Computed values

Compound & Space group & Case & measured & Method & Result \\
\hline
Zn3Cd2MgO6 & P3m1 & Al_Zn (site 2 of 3), 1 out of 9 & - & PBE & lattice parameter a 3.379 Å; c 16.60 Å; average of the 4 shortest interatomic distances from the doping site 1.827 Å; relative change in mean atomic volume -0.993 % \\
AgCoSiGe & Pmc21 & - & - & PBE & mean atomic volume 15.4 Å3/atom \\
Al5Ta3 & Pmmm & - & - & PBEsol & mean density of states in a window of roughly ±0.4 eV centred on EF 0.497 states/eV per atom \\
4H-GaSe & - & - & a = 3.755, c = 31.99 Å (4-layer polytype, crystal structure determination); GaSe (phase not stated): density 5040 kg/m³ & r²SCAN+D3(BJ) & lattice parameter a 3.755 Å; c 32.06 Å; ρ 5.045 g cm⁻³; average nearest-neighbor distance 2.444 Å; average interlayer spacing 8.015 Å \\